formula, space group, theory, E_f [eV atom⁻¹], experimental value
tetragonal YOF, -, r2SCAN, -4.2, "YOF (R-3m): formation enthalpy -1235 kJ/mol (powder, 298 K, oxide melt drop solution calorimetry)"
Cu2ZnSiSe4, I-4, r2SCAN, -0.5, -
In6IrO12, R-3, r2SCAN, -1.6, -
orthorhombic TiSc2O5, "Cmcm, No. 63", r2SCAN, -3.7, -
orthorhombic AlSi4C4N, "Pmn21, No. 31", r2SCAN, -0.5, -
ZrSnO3, R-3, r2SCANh, -2.7, -
In2AlAsP3H3, Cmc21, HSEsol, -0.2, -
orthorhombic Al3Ca3SrSi5, "Pmm2, No. 25", r2SCAN, -0.4, -
tetragonal Ga3Hg2Cu3Ge4Te16, "P-4, No. 81", HSE06, -0.2, -
Ti3Se4, P63/m, r2SCAN, -1.4, -
monoclinic InZnAgTe3, "Cm, No. 8", r2SCAN+rVV10, -0.4, -
CdSiO3, P21/c, r2SCAN+rVV10, -2.4, "formation enthalpy -1189 kJ/mol (monoclinic, 298 K)"
orthorhombic NbTi, "Cmmm, No. 65", r2SCAN, 0.1, -
tetragonal Al2Ga3In, "P4/mmm, No. 123", PBEsol, 0.0, -
tetragonal GaFe2, "I4/mmm, No. 139", r2SCAN, -0.1, -
tetragonal KCs2SbF6, "I4/m, No. 87", rev-vdW-DF2, -2.7, -
cubic GeSi4S6, "F-43m, No. 216", r2SCAN, -0.6, -
orthorhombic VCuK2S4, "Fddd, No. 70", r2SCAN, -1.2, -
cubic Bi2Mg3, "Ia-3, No. 206", r2SCAN, -0.3, "Bi2Mg3 (La2O3 type (D5_2), P-3m1): formation enthalpy -155 kJ/mol (298 K)"
SrSi4O9, P-6c2, HSE06, -3.0, -
orthorhombic Sn3Cd3Cu2Rb10Sb2, "Cmcm, No. 63", r2SCAN, -0.3, -
orthorhombic CoAsS, "Pbca, No. 61", r2SCAN, -0.5, -
tetragonal Ir2VTaGe2, "I-42d, No. 122", r2SCAN, -0.6, -
monoclinic PtAg2O3, "Cm, No. 8", r2SCAN, -0.4, -
hexagonal ZnLa3N2, "P63/mmc, No. 194", r2SCAN, -1.0, -
orthorhombic ZnLuCsF6, "Pnma, No. 62", PBE0, -3.4, -
CsNi2CoO6, Cmcm, r2SCAN+U, -1.2, -
tetragonal Fe4V2Li5C2F5, "P4/nmm, No. 129", r2SCAN, -1.9, -
cubic Nb6NiBi4Te10, "I-43m, No. 217", r2SCAN+rVV10, -0.3, -
orthorhombic NaGa2N5, "Cmc21, No. 36", r2SCAN, -0.3, -
triclinic Sn8LiRb4TeI2BrCl16, "P1, No. 1", HSEsol, -1.2, -
tetragonal Bi2CdPt2Th, "I-42d, No. 122", r2SCAN+rVV10, -0.6, -